Simulation summary

In experiments on TiSe2 (P-3m1), the volume is 21.60 Å³/atom (diffraction).
Q: What does SevenNet-l3i5 (machine-learned potential) give for TiSe2 (space group Pnma, orthorhombic) (remark: doubtful: it relaxed to a cell whose proportions differ from the given one's by over 8%)?
A: The volume is 19.7 Å³/atom.

Task: estimate the BEEF-vdW result for Sn3VS7Te (space group P3m1, trigonal) (remark: doubtful: it relaxed to a cell whose proportions differ from the given one's by over 8%).
Answer: net moment 0.10 μB/atom

Task: estimate the DFT-LDA result for Mg3BN3 (space group P4/mmm, tetragonal) (remark: doubtful: the gap is so narrow that the bands may be inverted).
Answer: hole mass (harmonic mean over directions) 0.749 m_e

Q: What does r2SCAN meta-GGA give for Mn2Co4Al3In3 (space group I4/mmm, tetragonal) (remark: doubtful: two programs disagree under PBEsol)?
A: The net moment is 0.82 μB/atom.

Task: estimate the SCAN result for BeSe (space group P42/mnm, tetragonal).
Answer: energy of formation -0.88 eV/atom

Task: estimate the DFT (PBEsol) result for KSnP (space group P3m1, trigonal).
Answer: energy of formation -0.36 eV/atom

In the lab, unstrained SrCO3 (Pnma) shows a volume of 12.84 Å³/atom (diffraction).
Q: What does SCAN give for SrCO3 (space group R3m, rhombohedral) (+1.5% uniaxial strain along [0001])?
A: The volume is 12.8 Å³/atom.

Task: estimate the DFT (PBEsol) result for c-Zr3N4 (space group I-43d, cubic) (+0.5% biaxial strain in the (110) plane).
Answer: lowest optical phonon at the zone centre (negative if imaginary) 136.3 cm⁻¹

Task: estimate the DFT (PBEsol) result for Mo2Si3C5 (space group R3m, rhombohedral) (+2% biaxial strain in the (0001) plane, other dimensions held) (remark: without LO-TO splitting).
Answer: top optical phonon 799 cm-1

Task: estimate the r2SCAN meta-GGA result for TiMo2Al2 (space group P4/mbm, tetragonal) (remark: doubtful).
Answer: resistivity from phonons at 300 K (in the basal plane) 93.19 μΩ cm, resistivity from phonons at 300 K (along c) 56.10 μΩ cm, electron-phonon coupling constant λ 0.264 and electrons' mean free path at 300 K 4.910 nm

Task: estimate the r²SCAN+D3(BJ)-ATM result for SrSnF6 (space group P312, trigonal) (+3.6% shear strain between [11-20] and [1-100]).
Answer: lowest optical phonon at the zone centre (negative if imaginary) 46.91 cm⁻¹, mean electronic relative permittivity 1.991 and long-wavelength refractive index (mean over directions) 1.411

Q: What does DFT (PBEsol) give for Sc3HfZr2Ni6 (space group C2/m, monoclinic) (-1% biaxial strain in the (001) plane)?
A: The lowest optical phonon at the zone centre (negative if imaginary) is 22.39 cm⁻¹.

Q: What does r2SCAN meta-GGA give for BaGe3Si (space group I4mm, tetragonal)?
A: The volume is 23.9 Å³/atom.

Task: estimate the r2SCAN meta-GGA result for PbLa2SnO6 (space group R3, rhombohedral).
Answer: hole mass (harmonic mean over directions) 2.046 m_e, shear modulus (Hill average) 34.51 GPa, Young's modulus (Hill average) 92.07 GPa, elastic constant C11 201.5 GPa and elastic constant C12 121.6 GPa

Task: estimate the r²SCAN+rVV10 result for Os2N (space group P63/mmc, hexagonal).
Answer: density of states within about 0.2 eV of the Fermi level 0.634 states/eV per atom

Q: What does r2SCAN meta-GGA give for Ba4Hf3O10 (space group I4/mmm)?
A: The lattice constant a is 4.175 Å, the lattice constant c is 30.16 Å, the density is 7.862 g/cm³, the mean distance to the nearest neighbour is 2.253 Å, the shortest distance from Ba to its first shell of neighbours is 2.655 Å and the longest distance from Ba to its first shell of neighbours is 2.965 Å.